Compound  Symmetry  Case  Theory  Remark  Result  expt.
ordered WS1.5Se0.5  P3m1  -  GW (G₀W₀@PBEsol)  -  calculated band-gap energy 1.2 eV  -
ordered Sn0.5Ge0.5Bi2Te4  -  isolated sheet  DFT-LDA  -  directionally averaged hole effective mass (harmonic mean) 0.563 m_e  -
Sr2RuZrO6  P4/mmm  at p = 8 GPa  vdW-DF-cx  doubtful  spin polarisation of the electronic states near the Fermi level 3.27 %; largest local magnetic moment (spin contribution) 0.162 μ_B  -
ordered AlP0.25As0.75  Pmm2  -0.8% isotropic strain within the (001) plane  r2SCANh  -  calculated band-gap energy 2.1 eV  -
OsRuAs4  P2/m  +1.5% [001] uniaxial strain  GW (G₀W₀@PBE)  -  calculated band-gap energy 0.9 eV  -
Mn2Cr3FeO8  R-3m  -  r²SCAN  -  largest local magnetic moment (spin contribution) 4.390 μ_B  -
ordered Cd0.5Zn0.5Te  R3m  -4.5% isotropic strain within the (0001) plane  GGA-PBEsol  doubtful  ΔE vs. the undeformed cell 35.25 meV/atom  -
ordered MoSe0.25S1.75  Cm  +2.25% isotropic strain within the (001) plane  PBE+D3(BJ)  -  V/N 18 A^3/atom  -
NbMoTe3  P21/m  -  vdW-DF-cx  -  density of states within about 0.2 eV of the Fermi energy 0.552 states/eV per atom  -
KAg2AsO4  I-42m  -  HSE06@PBE  -  calculated band-gap energy 1.7 eV  -
HfSeS  P-3m1  -  PBEsol0  -  calculated band-gap energy 1.4 eV  -
PbZrO3  Amm2  +0.8% biaxial strain in the (010) plane  r²SCAN  -  unit-cell edge length a 4.171 Å; length of lattice vector b 5.860 Å; unit cell dimension c 6.071 Å; crystal density 7.755 g/cm³; avg. NN distance r_NN 2.105 Å; shortest center-to-vertex distance in the Zr coordination polyhedron 2.020 Å  PbZrO3 (Amm2): a = 4.134, b = 5.89, c = 5.897 Å (diffraction, on the paper's own axes); unstrained PbZrO3 (Pbam): density = 8.3 g/cm³